Computed values

Formula; Space group; Case; experimental value; Method; Remark; Result
RhRbS2; R-3m, no. 166; -; -; HSE06; -; calculated lowest direct bandgap 2.338 eV
TiCu2Se2Te; Imm2, no. 44; (001) in-plane biaxial strain of +3%, no out-of-plane cell relaxation; -; HSE06; -; "calculated lowest direct bandgap 1.572 eV; strain energy per atom 12.19 meV/atom; ⟨σ_∥⟩ (tension positive) 3.110 GPa"
Cd2Ge3O8; C2/m, no. 12; uniaxial strain ∥ [100]: +1.2%; -; HSE06; -; calculated lowest direct bandgap 3.594 eV
B20 RuGe; -; -; band gap 0.15 eV (B20 cubic, ceramic, electrical resistivity); rev-vdW-DF2; doubtful: the gap is so narrow that the bands may be crossed or inverted; calculated lowest direct bandgap 0.233 eV
Ba2GeTe4; P21/m, no. 11; -; -; HSE06; -; calculated lowest direct bandgap 1.277 eV
Pb4As2O; I4mm; on the lattice of Ba4As2O; -; GW (G₀W₀@r2SCAN); -; calculated lowest direct bandgap 0.469 eV
xenon(II) fluoride; I4/mmm, no. 139; external pressure of 8 GPa; -; rVV10; -; calculated lowest direct bandgap 1.667 eV
potassium gold(III) chloride; P21/c, no. 14; -; -; r2SCAN; -; calculated lowest direct bandgap 1.647 eV